First-principles data

filled skutterudite CaOs4Sb12 by DFT-PBEsol => formation energy -0.13 eV per atom
orthorhombic TiNbNi2Cu (Ama2) by MACE-MPA-0 (machine-learned potential) => lowest optical phonon at the zone centre (negative if imaginary) -62.77 cm⁻¹
Sc2O3 (R-3c) by AM05 (remark: doubtful: it includes the strain energy of another functional's geometry) => energy relative to the C2/m structure -37.44 meV/atom
rhombohedral BaAl2GeO6 (R-3) by DFT-r2SCAN => density 4.551 g/cm³, mean distance to the nearest neighbour 1.961 Å, lattice constant a 4.914 Å, lattice constant c 18.84 Å, mean distance from the Al site to its 3 nearest neighbours 1.876 Å
rhombohedral TaCr3S8 (R-3m), spins up-up-down by DFT-PBEsol => mean distance to the nearest neighbour 2.348 Å
tetragonal NaMgAsO4 (I-4) by DFT-r2SCAN => volume 15.1 Å³ per atom
α-CF4 (C2/c), at 2 GPa by DFT (LDA) (remark: doubtful) => hole mass (harmonic mean over directions) 6.715 m_e
MnFeSi2 (P21) by PET-OMat-S (machine-learned potential) => formation energy -0.50 eV per atom
trigonal Sn5SSe8Te (P3m1) by rev-vdW-DF2 => density of states within about 0.4 eV of the Fermi level 0.186 states/eV per atom
hexagonal ReCoSi (P-62m) by DFT-r2SCAN (remark: doubtful: it includes the strain energy of another functional's geometry) => formation energy -0.25 eV per atom
W3MoO12 (I4mm) by TASK => onset of strong absorption (10 per μm) 2.453 eV, reflectance at 589 nm 23.19 %, refractive index at 589 nm 2.853, refractive index at 193 nm 1.277, extinction coefficient at 193 nm 1.126
orthorhombic Ti4Ru2Fe4Ir2Zn3Ga (Fmm2), at 4 GPa by DFT-PBEsol => net magnetic moment 0.25 μB per atom
trigonal Mg4SnSiO8 (P3m1), +2% uniaxial strain along [1-100] by DFT-r2SCAN => hole mass (harmonic mean over directions) 3.621 m_e, energy relative to the unstrained cell 0.575 meV/atom, uniaxial stress, positive in tension 0.903 GPa
Ba2MgRhO6 (Fm-3m) by DFT-HSE06 (remark: not the ground state; doubtful: it includes the strain energy of another functional's geometry) => formation energy -1.98 eV per atom
rhombohedral HgB2GeO6 (R-3) by DFT-r2SCAN => hole mass (harmonic mean over directions) 1.705 m_e
monoclinic Ca3MgIn16 (Pm) by rMS-RPBEl (remark: doubtful: it includes the strain energy of another functional's geometry) => formation energy -0.16 eV per atom
triclinic C12H12Br2Cl2CuN2 (P-1), +1.5% biaxial strain in the (001) plane by r²SCAN+D3(BJ) => volume 12.1 Å³ per atom [experimental value: unstrained C12H12Br2Cl2CuN2 (P-1): volume = 12.40 Å³/atom (111 K, diffraction)]
monoclinic Ag7Ni (C2/m) by HISS => volume 16.8 Å³ per atom
MgHg2ZnTe4 (Pmm2), -3% uniaxial strain along [001], other dimensions held by optB88-vdW => energy relative to the unstrained cell 4.809 meV/atom, uniaxial stress, positive in tension -1.508 GPa
orthorhombic Cu2HgSnSe2S2 (Fmm2) by mBJ => theoretical smallest direct gap 0.220 eV
rhombohedral Ru3Co2Al5 (R-3m), at 6 GPa by DFT-PBEsol => reflectance at 589 nm 47.67 %, refractive index at 589 nm 2.969, extinction coefficient at 589 nm 2.635, refractive index at 193 nm 2.599, extinction coefficient at 193 nm 1.671
cubic TiVFeCo (F-43m), +0.8% biaxial strain in the (001) plane by DFT-r2SCAN (remark: doubtful) => density of states within about 0.2 eV of the Fermi level 0.758 states/eV per atom, mean Fermi velocity 2.714 10⁵ m/s, spin polarisation near the Fermi level 58.68 %, largest spin moment on one atom 1.682 μB, energy relative to the unstrained cell 1.411 meV/atom, mean in-plane stress, positive in tension 2.346 GPa
chalcopyrite CuAlS2 (I-42d), +6.75% shear strain between [100] and [001] by DFT-PBEsol => mean electron effective mass 0.20 electron masses [experimental value: unstrained CuAlS2 (I-42d): electron mass = 0.12 m_e (single crystal, exciton reflectivity analysis)]
famatinite-type In3GaAs4, +1.5% uniaxial strain along [001] by mBJ => theoretical band gap 0.66 eV [experimental value: unstrained In0.75Ga0.25As (alloy, F-43m): band gap = 0.57 eV (12 K, band-to-band photoluminescence peak)]
monoclinic Co3Pt7 (C2/m) by DFT-PBEsol => net magnetic moment 0.78 μB per atom
hexagonal CsPbCO3H (P-6m2) by PET-OMat-S (machine-learned potential) => volume 18.5 Å³ per atom
trigonal Mg2HgCdSe4 (P31m) by DFT-PBEsol => volume 27.4 Å³ per atom
rhombohedral Ga7As6Sb (R3m) by PET-OMat-S (machine-learned potential) (remark: without LO-TO splitting) => highest zone-center phonon frequency 258 cm⁻¹
triclinic SnC2N2Se2 (P-1), at 2 GPa by r²SCAN+rVV10 (remark: doubtful) => hole mass (harmonic mean over directions) 0.535 m_e
MgP4O8 (P-1) by r²SCANh => theoretical smallest direct gap 1.705 eV, median energy of the optical transitions 8.266 eV
tetragonal Nb4Ag (I4/m), on the lattice of Mo4Ag by r²SCAN+SOC => density of states within about 0.2 eV of the Fermi level 0.861 states/eV per atom
tetragonal WRu3CoSi5 (P4mm), +1.2% biaxial strain in the (001) plane by HSE12s => volume 12.2 Å³ per atom